First-principles data

Nb<sub>6</sub>Pd<sub>5</sub>Au (#71) by r2SCAN → density of states at the Fermi level with spin-orbit coupling 0.64 per eV per atom
ScMgGe<sub>2</sub> (#123) by r2SCAN → d<sub>NN</sub>(Mg–Ge) 2.92 Å, d<sub>NN</sub>(Sc–Ge) 2.92 Å
LiMoS<sub>2</sub> (#2) by r2SCAN → average Bader volume of Li 3.4 Å3, average Bader volume of Mo 12.9 Å3, average Bader volume of S 22.7 Å3
TaNb<sub>2</sub>Rh (#40) by r2SCAN → average Bader charge of Ta 0.55 e, average Bader charge of Nb 0.63 e, average Bader charge of Rh -1.82 e
Y<sub>4</sub>RhCu<sub>3</sub> (#25) by r2SCAN (remark: metallic, and in good metals electrons carry most of the heat) → Pugh's ratio B/G 3.22, longitudinal wave velocity 4.17 km s⁻¹, transverse sound velocity 1.95 km s⁻¹, average sound velocity 2.20 km s⁻¹, Debye temperature (Θ<sub>D</sub>) 236 K, minimal lattice thermal conductivity (k<sub>min</sub>) 0.58 W/(m K)
KGdAuSe<sub>3</sub> (#63) by r²SCAN+rVV10 → ω<sub>p</sub> 1.83 eV, Fermi-surface rms average of v<sub>F</sub> 2.38 ×10⁵ m/s, electrical resistivity times electron MFP 37.8 ×10⁻¹⁶ Ω m², lowest plasma frequency ω<sub>p</sub> 0.84 eV, largest principal plasma frequency 2.29 eV, resistivity–mean free path product along the best axis 25.8 ×10⁻¹⁶ Ω m²
La<sub>2</sub>ScTiS<sub>6</sub> (#14) by r2SCAN → n-type DOS effective mass 5.9 m_e, N<sub>C</sub> (300 K) 3.6e+20 cm^-3, splitting between the lowest CB and the next like-spin CB 0.01 eV, effective mass (holes) 10 m_e, hole DOS mass m<sub>dh</sub> 12 m_e, valence band effective density of states N<sub>v</sub> at 300 K 1.1e+21 cm^-3
TlHg<sub>2</sub>CdF<sub>8</sub> (#47) by r2SCAN → E<sub>form</sub> -1.90 eV per atom
YAgPuS<sub>4</sub> (#74) by r²SCAN+rVV10 → volume per atom 25.0 Å^3/atom
CaMgIn (#129) by r2SCAN → R(450 nm) 55 %, R(550 nm) 71 %, R(633 nm) 71 %, R(650 nm) 70 %
SrZn<sub>2</sub>P<sub>2</sub> (#164) by r2SCAN → average Bader charge of Sr 1.43 e, average Bader charge of Zn 0.63 e, average Bader charge of P -1.35 e
FrKH<sub>4</sub> (#1) by r2SCAN → conduction-band effective mass 1.20 m_e
VIrAl<sub>2</sub> (#225) by r2SCAN → E<sub>form</sub> -0.76 eV per atom
Ag<sub>4</sub>Au<sub>5</sub>Sn (#123) by r2SCAN → d<sub>NN</sub>(Au–Au) 2.83 Å, d<sub>NN</sub>(Ag–Ag) 2.84 Å, d<sub>NN</sub>(Au–Sn) 2.96 Å
LuRhF6 (Fm-3m) by r2SCAN → 5d orbital population per Lu atom (occupied states) 1.0, occupied Lu 5d band centre relative to the VBM -4.77 eV, 4f orbital population per Lu atom (occupied states) 14, occupied Lu 4f band centre relative to the VBM -2.50 eV, 4d orbital population per Rh atom (occupied states) 7.0, occupied Rh 4d band centre relative to the VBM -1.77 eV
Ru<sub>2</sub>ZrAl (#123) by r2SCAN → spectral position of the reflectivity minimum 690 nm, reflectivity at the dip 36 %
Y<sub>3</sub>ONS<sub>2</sub> (#12) by r2SCAN → stiffness matrix element C<sub>11</sub> 161 GPa, stiffness matrix element C<sub>12</sub> 53.5 GPa, stiffness matrix element C<sub>13</sub> 45.6 GPa, stiffness matrix element C<sub>22</sub> 185 GPa, stiffness matrix element C<sub>23</sub> 62.9 GPa, stiffness matrix element C<sub>33</sub> 160 GPa
Sc<sub>2</sub>CoInC (#123) by r2SCAN → 5p orbital population per In atom (occupied states) 2.6, indium 5p band centre (filled states only, Fermi level at zero) -2.29 eV, 2p orbital population per C atom (occupied states) 3.5, carbon 2p band centre (filled states only, Fermi level at zero) -3.48 eV
KPrSiS<sub>4</sub> (#4) by r²SCAN+rVV10 shifted to the HSE06 gap (remark: 4f levels left out) → optical absorption edge at 1 μm⁻¹ (direct transitions only) 3.64 eV, calculated absorption onset relative to the band gap 0.09 eV, optical absorption edge at 10 μm⁻¹ (direct transitions only) 4.38 eV, absorption coefficient at 589 nm from direct transitions 0.00 per μm, ideal solar conversion efficiency of a 0.5 micron thick PV cell without phonon-assisted absorption 0.6 %
rock-salt lanthanum monotelluride by r²SCAN+rVV10 → incompressibility 61 GPa; vs measured: bulk modulus = 55 GPa
Ba<sub>2</sub>IrIn<sub>6</sub> (#164) by r2SCAN → 5p orbital population per In atom (occupied states) 2.1, indium 5p band centre (filled states only, Fermi level at zero) -2.49 eV
Cu2MnSnTe3S (Cm) by r²SCAN+rVV10 → occupied S 3p band centre relative to the VBM -4.33 eV
Ti<sub>3</sub>NiIr<sub>2</sub>GaAl<sub>2</sub> (#38) by r2SCAN → ω<sub>p</sub> 1.39 eV, Fermi-surface rms average of v<sub>F</sub> 2.54 ×10⁵ m/s, electrical resistivity times electron MFP 66.2 ×10⁻¹⁶ Ω m², lowest plasma frequency ω<sub>p</sub> 0.82 eV, largest principal plasma frequency 2.10 eV, resistivity–mean free path product along the best axis 30.4 ×10⁻¹⁶ Ω m²
Sc3Mg2Al (P-3m1) by r2SCAN → 3d orbital population per Sc atom (occupied states) 2.0, scandium 3d band centre (filled states only, Fermi level at zero) -1.10 eV, 3p orbital population per Al atom (occupied states) 3.0, aluminum 3p band centre (filled states only, Fermi level at zero) -1.98 eV
C<sub>8</sub>H<sub>6</sub>O<sub>4</sub> (#14) by r²SCAN + spin-orbit coupling → spin splitting of the valence band 0.00 meV, valence-band spin-splitting constant 0.00 eV Å, SOC-induced conduction-band spin splitting 0.00 meV, CB spin-splitting coefficient α 0.00 eV Å
Ba<sub>3</sub>Ga<sub>4</sub>Si<sub>2</sub> (#12) by r2SCAN → shear modulus of elasticity 40.0 GPa, Young's modulus (Y) 94.3 GPa, Poisson's ratio (μ) 0.18, volumetric mass density 5.02 g/cm³, bulk modulus −V(∂P/∂V) 48.7 GPa, A^U 0.09
SrMgCuSn<sub>2</sub> (#119) by r2SCAN → incompressibility 51 GPa
NpSe<sub>2</sub>Br<sub>2</sub> (#12) by r²SCAN+rVV10 → E<sub>form</sub> -1.33 eV per atom
CrCoNi<sub>6</sub> (#38) by r2SCAN → local magnetic moment on Cr -2.57 Bohr magnetons, local magnetic moment on Co 1.86 Bohr magnetons
Sr2RhTiO6 (Fm-3m) by r2SCAN → stiffness matrix element C<sub>11</sub> 344 GPa, stiffness matrix element C<sub>12</sub> 111 GPa, stiffness matrix element C<sub>44</sub> 94.8 GPa
SrMg<sub>9</sub>Zn<sub>2</sub> (#141) by r2SCAN → interband imaginary permittivity ε″ at 0.5 eV 99, interband imaginary permittivity ε″ at 0.75 eV 99, interband imaginary permittivity ε″ at 1 eV 90, interband imaginary permittivity ε″ at 1.25 eV 62, interband imaginary permittivity ε″ at 1.5 eV 41, interband imaginary permittivity ε″ at 2 eV 19
Nb<sub>2</sub>RhIr (#123) by r2SCAN → E<sub>form</sub> -0.53 eV per atom